Simulation summary

rhombohedral ordered In0.25Al0.75P (R3m), neutral P monovacancy (site 1 of 4), 32-atom cell; LAK; computed widest gap near the Fermi level 1.027 eV; computed gap between filled and empty levels 0.000 eV
orthorhombic NaLaHf2O6 (sodium lanthanum hafnium oxide) (Imm2), Hf-site Zr, 1 in 8; DD-PBE0; computed widest gap near the Fermi level 6.227 eV; computed gap between filled and empty levels 6.227 eV
Cu2GaAlS2Se2 (C2), Ag substituting for Cu (site 2 of 2), 1 in 10; TASK; computed widest gap near the Fermi level 1.888 eV; computed gap between filled and empty levels 1.888 eV
monoclinic ordered In0.125Al0.875N (Cm); HSE06; computed widest gap near the Fermi level 4.555 eV; computed gap between filled and empty levels 4.555 eV
orthorhombic Zn4CdS2Se3 (Imm2), S-site F (next to 4 Zn), 1 in 6; r2SCAN+D4; computed widest gap near the Fermi level 0.675 eV; computed gap between filled and empty levels 0.102 eV
trigonal CdHg4Zn3S8 (cadmium mercury zinc sulfide) (P3m1), neutral Hg monovacancy (site 2 of 4), 48-atom cell; r2SCAN+D3(BJ) (remark: doubtful: the moment doesn't fit the electron count, so bands are partly filled on this k-mesh); computed widest gap near the Fermi level 0.418 eV; computed gap between filled and empty levels 0.000 eV
Cs2GeSe4 (C2/m), Rb substituting for Cs (site 2 of 2), 1 in 12; GAM; computed widest gap near the Fermi level 1.750 eV; computed gap between filled and empty levels 1.750 eV
CuC2N3 (Cmcm); HISS; computed widest gap near the Fermi level 4.397 eV; computed gap between filled and empty levels 4.397 eV
Na2MnSiSe4 (P-4), neutral Mn vacancy (site 2 of 2), 32-atom cell; GW (G₀W₀@r2SCAN); computed widest gap near the Fermi level 1.949 eV
2H epsilon-GaSe, Se-site Au (site 2 of 2), 1 in 16; r2SCAN (remark: doubtful: the moment doesn't fit the electron count, so bands are partly filled on this k-mesh); computed widest gap near the Fermi level 0.418 eV; computed gap between filled and empty levels 0.000 eV [observed: undoped GaSe (P-6m2): band gap = 2.03 eV (300 K, quoted from Bube 1960)]
triclinic In2Cd3GeO8 (P1), Cd-site Sb (site 1 of 3), 1 in 6; PBEsol; computed widest gap near the Fermi level 0.742 eV; computed gap between filled and empty levels 0.000 eV
K5H4F (Immm), Cl substituting for F, 1 in 5; DD-RSH-CAM; computed widest gap near the Fermi level 6.809 eV; computed gap between filled and empty levels 6.809 eV